When SiGe [No. 166] is calculated with HSE06@PBE, the calculated Eg^dir is 1.408 eV. When GeBiSbS4 [No. 160] is calculated with rev-vdW-DF2, the E_f is -0.1 eV atom⁻¹. We ran WC on tin triphosphide [No. 166] (pressure: 4 GPa) and found that its electronic density of states near the Fermi level (within about 0.2 eV) is 0.234 states/eV per atom. We ran revPBE on SrNiOS [No. 47] and found that its electronic density of states near the Fermi level (within about 0.2 eV) is 0.729 states/eV per atom and its mean Fermi velocity ⟨vF⟩ is 2.831 10⁵ m/s. We ran PBEsol on Al2S3 [R-3c] (-3% biaxial strain in the (0001) plane) and found that its volume is 16 Å3/atom. We ran GW (G0W0 from PBE) on rock salt rubidium chloride (ε_biax = +3% in the (001) plane, all other strains zero) and found that its calculated bandgap energy is 7.6 eV. In experiments on unstrained RbCl (Fm-3m), the band gap is 8.3 eV. When Mg2GeSiO6 [R3] is calculated with rigid-ion Morse (force field), the isotropic shear modulus μ (Hill approximation) is 88.37 GPa, the Hill-averaged Young's modulus is 230.2 GPa, the elastic constant C11 is 382.4 GPa, the elastic constant C12 is 158.6 GPa, the elastic constant C13 is 88.76 GPa and the elastic constant C33 is 327.3 GPa. When InGa3O6 [No. 8] (ε_[100] = -1%, uniaxial) is calculated with GLLB-SC, the calculated bandgap energy is 3.8 eV. Measurements on In0.5Ga1.5O3 (alloy, monoclinic beta-Ga2O3 type (dominant), C2/m) find a band gap of 4.55 eV (film). We ran LDA on stishovite (silicon(IV) oxide) [No. 136] and found that its calculated Eg^dir is 5.035 eV. As measured, SiO2 (P42/mnm) has an optical gap of 8.75 eV (single crystal, 290 K, optical absorption threshold). We ran mBJ on MgZnAs2O7 [C2] and found that its calculated bandgap energy is 4.4 eV. We ran r2SCAN on KCrSn3O8 [No. 8] and found that its magnetization M is 0.2 μB per atom. When wurtzite cadmium monosulfide is calculated with SevenNet-l3i5+D3(BJ) (machine-learned potential) (remark: without LO-TO splitting), the maximum zone-center phonon frequency (no LO-TO splitting) is 285 cm⁻¹. Experiment gives CdS (F-43m) a highest zone-centre phonon of 246 cm⁻¹ (film, 4.1 nm, 100 K, in situ resonant Raman).